First-principles data

| Formula | System | Functional | Volume [Å³/atom] | experiment |
|---|---|---|---|---|
| rock-salt lanthanum antimonide | under biaxial strain of +0.5% in the (001) plane | DFT (PBEsol) | 34.6 | unstrained LaSb (Fm-3m): volume 34.35 Å³/atom (diffraction) |